Task: estimate the PBEsol result for Hf₃WO₈ [P-4m2].
Answer: average volume per atom 10.6 Å^3/atom

Q: What does r2SCAN give for γ-TiAl (uniaxial strain ε = +1.5% along [110])?
A: The average volume per atom is 16.2 Å^3/atom.

Task: estimate the PBEsol result for Ba2CaTe3 [P-3m1].
Answer: average volume per atom 38.1 Å^3/atom

Task: estimate the r2SCAN result for LaYRh₂In₄ [C2/m].
Answer: average volume per atom 22.5 Å^3/atom

Task: estimate the HSE06 result for NpPd₂Si₂ [I4/mmm] ((110) in-plane biaxial strain of +1.2%) (remark: not the ground state).
Answer: average volume per atom 17.6 Å^3/atom

Task: estimate the Tersoff (force field) result for SiO₂ [P1] (uniaxial strain ε = -1% along [100]).
Answer: average volume per atom 18.6 Å^3/atom
Experiment gives unstrained SiO2 (P1) a volume of 14.74 Å³/atom (diffraction).

Q: What does rev-vdW-DF2 give for BiOF [P3m1]?
A: The average volume per atom is 17.0 Å^3/atom.
In the lab, BiOF (P4/nmm) shows a volume of 14.66 Å³/atom (diffraction).

Task: estimate the r2SCAN+rVV10 result for β-PbO [Pbcm].
Answer: average volume per atom 19.2 Å^3/atom
Experimentally, it has a volume of 19.30 Å³/atom (diffraction).

Task: estimate the LDA result for Pb₃AsClBr₂ [P4/mmm].
Answer: average volume per atom 30.9 Å^3/atom

Task: estimate the optPBE-vdW result for Ag₂HgSnSe₂Te₂ [C2].
Answer: average volume per atom 32.3 Å^3/atom

Task: estimate the GAM result for CuPS₃ [P4₂/mnm].
Answer: average volume per atom 22.6 Å^3/atom

Q: What does HSE06 give for ScAl₂N₃ [Amm2]?
A: The average volume per atom is 11.0 Å^3/atom.

Task: estimate the PET-MAD-S 1.6 (machine-learned potential) result for Ti₂TaC [P6₃/mmc] (10 GPa).
Answer: average volume per atom 13.5 Å^3/atom

Q: What does rigid-ion Morse (force field) give for CaGe₄O₉ [C2] ((010) in-plane biaxial strain of +1%)?
A: The average volume per atom is 12.9 Å^3/atom.

Q: What does LDA give for ordered Al₀.₇₅Ga₀.₂₅SF [P3m1]?
A: The average volume per atom is 17.9 Å^3/atom.

Task: estimate the HSE06 result for AgSc₄AlSe₈ [P-42m] (uniaxial strain ε = +2.4% along [100]).
Answer: average volume per atom 29.6 Å^3/atom

Q: What does HSE06 give for Sr₄Pd₈Bi₃Sb [Fmm2] ((010) in-plane biaxial strain of +1.5%)?
A: The average volume per atom is 25.1 Å^3/atom.

Q: What does PET-OMat-S (machine-learned potential) give for TaPd₆Al [P4/mmm] (uniaxial strain ε = -1% along [001])?
A: The average volume per atom is 15.2 Å^3/atom.

Task: estimate the vdW-DF-C09 result for ordered Mg₀.₅Cd₀.₅S₀.₇₅Te₀.₂₅ [R3m].
Answer: average volume per atom 26.2 Å^3/atom

Task: estimate the vdW-DF2 result for FePtPdCu [I-4m2].
Answer: average volume per atom 15.2 Å^3/atom

Q: What does HSE06 give for LiCa2AgCl6 [R3] (at 0.5 GPa)?
A: The average volume per atom is 24.6 Å^3/atom.

Task: estimate the MACE-MPA-0 (machine-learned potential) result for VO₂(R) (uniaxial strain ε = -0.75% along [110]).
Answer: average volume per atom 10.3 Å^3/atom
As measured, unstrained VO2 (P42/mnm) has a volume of 9.77 Å³/atom (diffraction).

Task: estimate the r2SCAN+rVV10 result for C₃₀H₁₂O₄ [P-1] (8 GPa).
Answer: average volume per atom 7.5 Å^3/atom
In experiments on C30H12O4 (P-1) at ambient pressure, the volume is 9.64 Å³/atom (100 K, diffraction).

Q: What does rev-vdW-DF2 give for TiPt₂S₃Se₃ [P3m1] ((0001) in-plane biaxial strain of -0.8%)?
A: The average volume per atom is 20.3 Å^3/atom.

Q: What does MACE-MPA-0 (machine-learned potential) give for RbY₂TlSe₄ [P-6m2] ((11-20) in-plane biaxial strain of +2%)?
A: The average volume per atom is 31.7 Å^3/atom.

Q: What does PBEsol give for Ti₄Mn₃Rh [P4/mmm] (uniaxial strain ε = -1.5% along [110])?
A: The average volume per atom is 13.0 Å^3/atom.

Task: estimate the PBEsol result for Pb3ZrTi2O9 [P4/mmm] (at 1.5 GPa).
Answer: average volume per atom 12.7 Å^3/atom

Task: estimate the mBEEF result for Hf₄CdGaN₂ [P-6m2].
Answer: average volume per atom 15.7 Å^3/atom

Q: What does MACE-MPA-0 (machine-learned potential) give for VTi2Si3C6 [P3m1] (+1% uniaxial strain along [11-20])?
A: The average volume per atom is 11.6 Å^3/atom.

Q: What does r2SCAN give for ordered In₀.₂Al₀.₈As₀.₈Sb₀.₂ [I-4m2]?
A: The average volume per atom is 25.2 Å^3/atom.

Q: What does PBEsol give for Nd₂AlNO₃ [I4mm]?
A: The average volume per atom is 11.9 Å^3/atom.
Experiment gives Nd2AlNO3 (I4mm) a volume of 12.28 Å³/atom (diffraction).

Q: What does r2SCAN give for MgLuPd4In2 [R-3m] (+0.75% uniaxial strain along [0001])?
A: The average volume per atom is 17.7 Å^3/atom.